ordered Sb2S1.5Te1.5 [No. 12], biaxially strained by +2% in the (001) plane | LDA | energy relative to the unstrained structure 4.556 meV atom⁻¹ | average in-plane normal stress (+ tensile, − compressive) 1.238 GPa
ScYN2 [C2/m] | r2SCAN+rVV10 (remark: doubtful) | effective mass of electrons 0.23 m_e
Co9 Pb2 Sr1 [No. 127] | PBE | maximum spin magnetic moment on a single atom 1.640 Bohr magnetons
PbSi4Ge5 [I-4m2], -2% biaxial strain in the (001) plane | PET-OMAD-S (machine-learned potential) | volume 23 A^3/atom
hexagonal close-packed Ir | optB88-vdW | volume 15 A^3/atom; vs experiment: Ir (Fm-3m): volume 14.15 Å³/atom (diffraction)
Ni5 Pd3 Si8 [No. 6], biaxially strained by +3% in the (010) plane | PBE | length of lattice vector a 8.151 angstrom | unit-cell parameter b 3.240 angstrom | c 8.181 angstrom | volumetric mass density 6.463 g/cc | mean distance to the closest neighbouring atom 2.347 angstrom | shortest Si nearest-neighbour distance 2.296 angstrom
Al1 Mg6 Sn1 [No. 187], biaxially strained by +0.75% in the (11-20) plane | PBE | N(E) within ~0.2 eV of E_F 0.381 states/eV per atom | energy relative to the unstrained structure 0.610 meV atom⁻¹ | average in-plane normal stress (+ tensile, − compressive) 0.562 GPa
sylvanite AuAgTe4, +1.5% strain applied along the [010] axis | r2SCAN | lowest zone-center optical phonon frequency (negative if imaginary) 41.68 cm-1
B1 In1 Sb2 [No. 115] | PET-OMat-S (machine-learned potential) | Hill-averaged shear modulus G_H 22.32 GPa | isotropic Young's modulus in the Voigt–Reuss–Hill (VRH) scheme 59.03 GPa | C11 74.85 GPa | C12 38.00 GPa | C13 46.44 GPa | C33 93.24 GPa
wurtzite ZnO, biaxially strained by -0.8% in the (0001) plane | HSE06@PBE | calculated lowest direct bandgap 2.579 eV; vs experiment: unstrained ZnO (wurtzite, P63mc): band gap 3.37 eV
chalcopyrite CuGaSe2 [No. 122], at 4 gigapascals | PBE | lowest zone-center optical phonon frequency (negative if imaginary) 44.96 cm-1
Co3 Ir2 Si10 [No. 166], biaxially strained by -2.4% in the (010) plane | PBEsol | volume 13 A^3/atom
H3 O9 P3 Sc2 [No. 176] | HSE03 | calculated electronic band gap 6.4 eV
ordered Mo0.5W0.5AlN2 [No. 156], -0.75% strain applied along the [0001] axis | PBEsol | length of lattice vector a 2.985 angstrom | c 22.83 angstrom | volumetric mass density 7.351 g/cc | mean distance to the closest neighbouring atom 1.894 angstrom | shortest Al nearest-neighbour distance 1.837 angstrom | first-shell Al bond distance (max.) 1.881 angstrom
Ba2SrTi3O9 [Cmmm], +1.5% biaxial strain in the (001) plane | PBEsol | length of lattice vector a 5.675 angstrom | unit-cell parameter b 17.00 angstrom | c 3.911 angstrom | volumetric mass density 5.719 g/cc | mean distance to the closest neighbouring atom 2.141 angstrom | shortest O nearest-neighbour distance 1.956 angstrom
Ag1 As1 Cl1 Ni1 [No. 160], biaxially strained by +0.75% in the (0001) plane | PBEsol | volume 17 A^3/atom
Mg1 O2 Sn1 [No. 8] | rev-vdW-DF2 | volumetric mass density 5.226 g/cc | mean distance to the closest neighbouring atom 2.019 angstrom | length of lattice vector a 4.926 angstrom | unit-cell parameter b 4.439 angstrom | c 10.17 angstrom | lattice parameter β (conventional cell) 90.77 °
Cd1 Sn1 Te2 [No. 166], strained +1.12% in shear between [0001] and [11-20] | RPBE | N(E) within ~0.2 eV of E_F 0.239 states/eV per atom | average electron speed at the Fermi level 6.107 10⁵ m/s
HfZrGe2O8 [C222] | PBE | bulk modulus B_0 169 GPa
BAl3As4 [Amm2] | HSE06@PBE | calculated electronic band gap 1.1 eV
19H-SiC | PBEsol | volume 10 A^3/atom; vs experiment: volume 10.34 Å³/atom (diffraction)
Cd1 Mg3 Te6 Zn2 [No. 156] | PBE | volumetric mass density 4.522 g/cc | mean distance to the closest neighbouring atom 2.752 angstrom | length of lattice vector a 4.534 angstrom | c 22.31 angstrom | average of the 4 shortest interatomic distances from the Te site 2.782 angstrom
rock salt CsCl [No. 225] | GW (G0W0 from PBE) | calculated lowest direct bandgap 7.431 eV; vs experiment: CsCl (Pm-3m): band gap 8.2 eV
M'-type YTaO4, at 5 gigapascals | BLYP | effective mass of electrons 1.82 m_e
Ga1 Ni2 Ru1 [No. 225] | MACE-MPA-0 (machine-learned potential) | formation enthalpy 0.0 eV/atom
Ba2HgCdO4 [P4/mmm], on the lattice of Ba2HgZnO4 | PBEsol | N(E) within ~0.2 eV of E_F 0.212 states/eV per atom
In1 La3 O1 [No. 221], lattice parameters set to Pr3InO values | r2SCAN+rVV10 | N(E) within ~0.2 eV of E_F 0.553 states/eV per atom | Hill-averaged shear modulus G_H 46.14 GPa | isotropic Young's modulus in the Voigt–Reuss–Hill (VRH) scheme 117.3 GPa | C11 155.7 GPa | C12 50.13 GPa | C44 42.17 GPa
Co1 Fe3 Ni2 P3 [No. 38] | PET-OMat-S (machine-learned potential) (remark: without LO-TO splitting) | highest phonon wavenumber at q = 0 (without LO–TO splitting) 427 cm-1
Ni4 Pb1 Zn1 [No. 187] | optB88-vdW (remark: doubtful: it includes the strain energy of another functional's geometry) | formation enthalpy 0.1 eV/atom
CoPtFe2 [P2/m] | MACE-MPA-0 (machine-learned potential) | volume 13 A^3/atom
Mg1 O3 Si1 [No. 12], biaxially strained by +1% in the (001) plane | PBEsol | first-shell Si bond distance (max.) 1.627 angstrom | out-of-plane strain ε_⊥ for the (001) orientation -0.809 %
NaHV2O6 [R3] | PBEsol | calculated lowest direct bandgap 2.241 eV